formula	symmetry	case	method	remark	result	experiment
InLa2O6Sc	P2_1/c	at 9 GPa	HSE06 hybrid DFT	doubtful	hole effective mass (harmonic mean over directions) 1.161 m0	-
GaHf6N	R-3	-	DFT (PBEsol)	-	electronic density of states near the Fermi level (within about 0.2 eV) 0.796 states/eV per atom	-
BiSbTl2	R3m	-	PET-OMat-S (machine-learned potential)	-	E − E(P-4m2 ordering) 1.223 meV/atom	-
CH3N3O2S	P-1	-	PET-MAD-S 1.6+D3(BJ) (machine-learned potential)	-	V/N 11.2 Å³/atom	volume 11.45 Å³/atom (120 K, diffraction)
Fe4GaZn	C2/m	magnetic ordering: 120° spiral	DFT (PBEsol)	-	electronic density of states near the Fermi level (within about 0.4 eV) 0.954 states/eV per atom; highest spin moment of any atom 2.060 μB; energy relative to the FM-initialized state 157.0 meV per Fe atom	-
GdZn2	Fd-3m	[110] axis strained uniaxially by +2%	DFT-LDA	-	magnetic moment 0.00 μ_B/atom	-
CrFe2Pt	I-4m2	-	DFT (PBEsol)	doubtful	B_0 196 GPa	-
Cu5Fe3	P2/m	-	DFT (PBEsol)	doubtful: the cells may be in different spin or electronic states, so their differences needn't come from the stated change	formation energy 0.18 eV atom⁻¹	-
Co2Ge2La	I4/mmm	-	DFT (PBEsol)	-	electronic density of states near the Fermi level (within about 0.4 eV) 0.844 states/eV per atom	-
Ga5In2N7	R3m	-	DFT-LDA	-	theoretical lowest direct band-gap energy E_dir 0.372 eV	-
cubic Ge2In2O7	-	biaxial ε_∥ = +0.75%, (111) plane	DFT (PBEsol)	-	theoretical VBM–CBM gap 1.24 eV	unstrained Ge2In2O7 (C2/m): band gap 4.43 eV
Co2Mn	Fd-3m	lattice fixed to that of TiCo2	DFT (PBEsol)	-	magnetic moment 2.22 μ_B/atom	-
Pt3Ni	P4/mmm	-	MS-B86bl	-	formation energy -0.10 eV atom⁻¹	-
ZrPd2PtSi4	Pm	-	HSE06 hybrid DFT	doubtful: it includes the strain energy of another functional's geometry	formation energy -0.61 eV atom⁻¹	-
AgAu2Fe4	Cmmm	-	EAM (force field)	-	V/N 14.0 Å³/atom	-
C40 CrSi2	-	[11-20] axis strained uniaxially by +2%	HSE06 hybrid DFT	-	V/N 11.6 Å³/atom	unstrained CrSi2 (P6422): volume 12.02 Å³/atom (diffraction)